Computed values

NiAsS (Pmn2$_1$, orthorhombic)
functional: LDA
volume: 14.9 Å³/atom
experiment: NiAsS (P213): volume = 15.28 Å³/atom (diffraction)

C40 CrSi$_2$, -3.6% strain applied along the [0001] axis
functional: PBEsol
volume: 11.4 Å³/atom
experiment: unstrained CrSi2 (P6422): volume = 12.02 Å³/atom (diffraction)

ZrTiAg (P4/mmm, tetragonal)
functional: r²SCAN
volume: 19.2 Å³/atom

Cu3Au2Sn (C2/m)
functional: PBEsol
volume: 15.2 Å³/atom